Calculated properties

- MgZr3Ir2NiGa2 (Amm2): DFT (PBEsol) calculated E_gap 0.00 eV
- ZnY2Pd3 (P4/mmm), +1% biaxial strain in the (001) plane: WC calculated E_gap 0.00 eV
- Pt3PdIn2 (P4/mmm): DFT (PBEsol) formation enthalpy -0.28 eV atom⁻¹
- C15 ZrCo2, +0.5% isotropic strain within the (001) plane: HSE12 D(E) averaged from about 0.2 eV below to about 0.2 eV above EF 0.588 states/eV per atom, strain energy per atom 0.450 meV atom⁻¹, avg. in-plane stress (+ = tension) 1.085 GPa
- Lu3IrCo2 (P-3m1): DFT (PBEsol) formation enthalpy -0.44 eV atom⁻¹
- TaPd (P4/nmm): LDA+SOC compression modulus 241 GPa
- Hg3ZnSe2Te2 (R3m): r2SCAN meta-GGA formation enthalpy -0.30 eV atom⁻¹
- Pd2Cu7Sn3 (Imm2): HSE06 hybrid DFT formation enthalpy -0.22 eV atom⁻¹
- RuRhCo6 (Pmm2), +1% isotropic strain within the (001) plane: DFT (PBEsol) magnetic moment per atom 1.12 μ_B/atom
- C6F4Cl2 (P21/c): PET-MAD-S 1.6+D3(BJ) (machine-learned potential) volume per atom 15.2 Å3/atom
- SrMoO3 (Imma), +6.75% shear strain between [100] and [001]: PBEsol+DMFT long-time d-shell moment in the paramagnet (maximum over sites) 0.590 μ_B, maximum instantaneous local moment of a d shell 1.785 μ_B, effective mass enhancement 1.615
- C10H16N2O8Pd (P1): HSE06 hybrid DFT calculated direct gap Eg,dir 4.386 eV
- MoOs3 (Pmmn), -0.75% biaxial strain in the (100) plane: HSE06 hybrid DFT volume per atom 14.0 Å3/atom
- CdHg3MgSe5 (Imm2): PET-MAD-S 1.6 (machine-learned potential) compression modulus 47 GPa
- TaPd7 (I4/mmm), +3% biaxial strain in (110), no Poisson relaxation: DFT (PBEsol) D(E) averaged from about 0.2 eV below to about 0.2 eV above EF 0.495 states/eV per atom, strain energy per atom 36.34 meV atom⁻¹, avg. in-plane stress (+ = tension) 12.41 GPa
- wurtzite AlP, -2.25% isotropic strain within the (0001) plane: CHGNet 0.3.0 (machine-learned potential) volume per atom 20.6 Å3/atom
- LiAg2TlSe2 (P-3m1): GAM calculated direct gap Eg,dir 0.229 eV
- ZrCr2MnO8 (Cm): DFT (PBEsol) magnetic moment per atom 0.58 μ_B/atom
- Sr3Ga (P4/mmm): HSE06 hybrid DFT lowest optical phonon frequency at Γ (imaginary shown as negative) 51.49 cm⁻¹
- CaCu3PdZn2 (Fmm2), -0.8% isotropic strain within the (001) plane: SevenNet-0 (machine-learned potential) strain energy per atom 0.846 meV atom⁻¹, avg. in-plane stress (+ = tension) -1.107 GPa
- CuPbS3 (P21/m): HSE06 hybrid DFT calculated E_gap 0.00 eV
- C12H4F4Cl2O2 (P-1), at 2 GPa: HSE06+D3(BJ) calculated direct gap Eg,dir 2.317 eV
- alpha-NiMoO4, +2.4% biaxial strain in (001), no Poisson relaxation: DFT (PBEsol) (remark: doubtful) hole effective mass (harmonic mean over directions) 3.728 m_0
- Cu4LiAl (C2/m), uniaxial strain ∥ [001]: -1%: HISS (remark: doubtful: it relaxed to a cell whose proportions differ from the given one's by over 8%) volume per atom 12.5 Å3/atom
- Fe2PtNi9 (Cmmm), uniaxial strain ∥ [001]: -1.5%: DFT (PBEsol) cell parameter a 5.031 angstrom, b 15.09 angstrom, lattice constant c 3.455 angstrom, mass density 10.57 g/cm3, average nearest-neighbor distance 2.451 angstrom, minimum distance from Pt to its nearest neighbors 2.515 angstrom
- CmO2 (Fm-3m), -1.5% biaxial strain in (111), no Poisson relaxation: PBEsol+U magnetic moment per atom 2.00 μ_B/atom
- PtNi6Au (P4/mmm): SOGGA (remark: doubtful: it includes the strain energy of another functional's geometry) formation enthalpy 0.00 eV atom⁻¹
- C8H8BrNO2 (P21), at 4 GPa: MACE-MPA-0+D3(BJ) (machine-learned potential) volume per atom 9.4 Å3/atom; vs measured: C8H8BrNO2 (P21) at ambient pressure: volume 10.97 Å³/atom (296 K, diffraction)
- CsAuO (Cmcm): N12 (remark: without LO-TO splitting) maximum zone-center phonon frequency (no LO-TO splitting) 522 cm⁻¹
- EuCo4P3 (P4/mmm), -2% biaxial strain in the (001) plane: DFT (PBEsol) calculated E_gap 0.00 eV
- NbCr3C4 (Pm-3m), -3% biaxial strain in (001), no Poisson relaxation: DFT (PBEsol) D(E) averaged from about 0.2 eV below to about 0.2 eV above EF 0.878 states/eV per atom, spin polarization near EF 34.40 %, maximum atom-resolved spin moment 0.709 μ_B, magnetocrystalline anisotropy K per atom (K > 0 for an easy axis) 0.003 meV atom⁻¹, K_MCA (> 0 for an easy axis) 0.046 MJ/m³, orbital magnetic moment of the most magnetic element -0.007 μ_B
- Ga4N2PAs (P3m1): MACE-MPA-0 (machine-learned potential) volume per atom 16.7 Å3/atom